| formula | symmetry | functional | remark | calculated band gap [eV] | experiment |
|---|---|---|---|---|---|
| monoclinic Sr3Ga2P4 | C2/c, #15 | G0W0 with spin-orbit coupling | - | 2.0 | - |
| rhombohedral MgAl10O16 | R3m, #160 | HSE06 | - | 6.6 | - |
| tetragonal BiCuOS | P4/nmm, #129 | HSE06 | - | 1.4 | band gap = 1.07 eV (powder, infrared diffuse reflectance) |
| tetragonal Pb3Ti2O7 | I4/mmm, #139 | r2SCAN+rVV10 | - | 1.8 | - |
| Rb2NiO2 | I4/mmm | r2SCAN | - | 2.0 | - |
| Li3Nd2(BO3)3 | P21/c | HSE06 | 4f levels left out | 6.5 | - |
| InAs | - | HSE06 | - | 0.3 | band gap = 0.36 eV (sphalerite, at Γ) |
| tetragonal Mg2CdZnS4 | I-42m, #121 | HSE06 | - | 3.5 | - |
| rhombohedral LaSc15In16O48 | R3, #146 | r2SCANh | - | 4.6 | - |
| β-MoSi2 | - | HSE06 | - | 0.5 | - |
| cubic ordered In0.125Ga0.875As | F-43m, #216 | HSE06 | - | 1.0 | - |
| černýite (Cu2CdSnS4) | - | DD-r2SCANH with spin-orbit coupling | - | 0.9 | band gap = 1.38 eV |
| monoclinic CuAlSeS | Cc, #9 | an optimally tuned hybrid with spin-orbit coupling | - | 3.0 | - |
| monoclinic Y2Fe17C2 | C2/m, #12 | r2SCAN | - | 0.0 | - |
| layered perovskite Sr2Nb2O7 | Cmc21, #36 | HSE06 | - | 4.2 | band gap = 3.9 eV (layered perovskite) |
| AgMg2InSe4 | Cm | HSE06 | - | 1.1 | - |